First-principles data

When CaScRuH6 (space group F-43m) is calculated with r2SCAN, the largest atomic moment is 0.28 μB, the magnetisation is 0.08 T, the size of the spin polarisation at Fermi level is 36 % and the lead of parallel spins over the best other order is 4 meV per magnetic atom.
We ran HSE06 on CuThNTe (space group P4/nmm) and found that its calculated band gap is 1.9 eV.
We ran r²SCAN+rVV10 on CsInBr3 (space group Fm-3m) and found that its density is 4.38 g/cm³, its energy above competing phases is 22 meV/atom and its cohesive energy is 2.99 eV/atom.
We ran r2SCAN on Li2MgZnGa2 (space group I41/amd) and found that its volume is 16 Å³ per atom.
We ran G0W0@r²SCAN (with r²SCAN's spin-orbit coupling added) on TeSeO4 (space group P21) and found that its calculated least direct gap by G0W0 with spin-orbit coupling is 4.51 eV and its calculated excess of the least direct gap over the band gap by G0W0 with spin-orbit coupling is 0.28 eV.
We ran r²SCAN+rVV10 on Sr2PtGaGe2 (space group P-6m2) and found that its volume is 24 Å³ per atom.
When Li2UO4 (space group C2/m) is calculated with r2SCAN, the density is 6.26 g/cm³, the energy above competing phases is 31 meV/atom and the cohesive energy is 5.74 eV/atom.
When Lu3AlO6 (space group R-3) is calculated with r2SCAN, the volume is 12 Å³ per atom.
We ran r²SCAN+rVV10 on Na3LiGa4Te8 (space group P-4) and found that its formation energy is -0.7 eV per atom.
We ran r²SCAN+rVV10 on Ac2Ni2I (space group P-6m2) and found that its density is 8.27 g/cm³, its energy above competing phases is -76 meV/atom, its cohesive energy is 4.53 eV/atom and its states at Fermi level is 0.78 per eV per atom.
We ran r²SCAN+D4 with independent particles and HSE06's gap on PTeBr9 (space group Ima2) and found that its spread of the onset of absorption between polarisations is 0.47 eV.
When RhTe6Br3 (space group R-3c) is calculated with r²SCAN+D4, the distance from the holes' edge to the other spin's is 0.00 eV.
We ran r²SCAN+rVV10 on Na3Pb2Cl7 (space group Cm) and found that its magnetic moment is 0.0 μB per atom.
We ran r²SCAN, from the optical spectrum on BaMgTa2O6 (space group Fm-3m) and found that its plasma energy of the free electrons is 5.03 eV.
When NaBeP (space group P4/nmm) is calculated with an optimally tuned hybrid (PBE-based), the calculated excess of the least direct gap over the band gap, by the optimally tuned hybrid is 0.06 eV, the tuned share of exact exchange at short range is 24.5 % and the spread of the Wannier function that it's tuned on is 3.06 Å².
When Ag2Bi2SeS3 (space group Imm2) is calculated with HSE06, the magnetic moment is 0.0 μB per atom.
We ran PBE, from the optical spectrum on ZrSiTe (space group P4/nmm) (wavelength: 633, thickness: 10) and found that its plasma energy of the free electrons is 3.33 eV.
We ran r2SCAN on K3Ta3V2O14 (space group P31m) and found that its calculated band gap is 2.9 eV.
When Ti3Ni16Ru4P6 (space group Cm) is calculated with r²SCAN, from the Fermi surface, the mean plasma frequency is 1.06 eV.
When TeO3 (space group Pnma) is calculated with r2SCAN, the volume is 12 Å³ per atom. In the lab, TeO3 (R-3c) shows a volume of 11.27 Å³/atom (diffraction).
We ran r2SCAN on LuGaF6 (space group R-3) and found that its calculated gap's slope with the logarithm of the volume is -0.51 eV, its gap's slope with pressure is 50.4 meV per GPa and its calculated least direct gap's slope with the logarithm of the volume is -0.30 eV.
When Sn2SI2 (space group R-3m) is calculated with HSE06, the calculated band gap is 1.2 eV.
We ran the Bethe-Salpeter equation (on r²SCAN's bands) on HfZrO2Se2 (space group R3) (gap: HSE06) and found that its binding energy of the lowest singlet exciton by the Bethe-Salpeter equation is 0.167 eV, its separation of the lowest singlet from the first that isn't dark is 5 meV and its height of the lowest singlet exciton above the lowest triplet is 15.9 meV.
When Zr2I3Cl (space group Cm) is calculated with r2SCAN, the magnetic moment is 0.0 μB per atom.
When HgSeO2F (space group P-1) is calculated with HSE06, the calculated band gap is 3.9 eV.
We ran r2SCAN on Na3SbSe3 (space group P213) and found that its volume is 26 Å³ per atom.
When LiAl(SO4)2 (space group P-4) is calculated with r2SCAN, the volume is 15 Å³ per atom.
When Zn3F7 (space group Cmmm) is calculated with r²SCAN+rVV10, the magnetic moment is 0.0 μB per atom.
When PbHfCl6 (space group P-31c) is calculated with r²SCAN+rVV10, the lowest optical vibration is 30 cm⁻¹ and the highest vibration at Γ, with the longitudinal shift is 340 cm⁻¹.
We ran r2SCAN on Na3AlP2 (space group Ibam) (temperature: 300) and found that its lattice thermal conductivity in its best direction at 300 K by the Boltzmann equation in r2SCAN is 1.99 W/(m K), its lattice thermal conductivity in its worst direction at 300 K by the Boltzmann equation in r2SCAN is 1.31 W/(m K), its ratio of the best direction's lattice thermal conductivity to the worst's at 300 K by the Boltzmann equation in r2SCAN is 1.52, its mean lattice thermal conductivity with one isotope of each element at 300 K by the Boltzmann equation in r2SCAN is 1.57 W/(m K), its mean width of the phonons, as a share of their frequency, at 300 K by the Boltzmann equation in r2SCAN is 4.6 % and its share of the lattice thermal conductivity that is tunnelling between modes at 300 K by the Boltzmann equation in r2SCAN is 21 %.
We ran PBEsol on Mg2Ir3Ge (space group P63/mmc) and found that its volume is 16 Å³ per atom.
When chalcopyrite BeGeN2 is calculated with r²SCAN, static, by perturbation theory, the powder-averaged static d is 3.35 pm/V and the largest static d for like polarisations is 4.58 pm/V.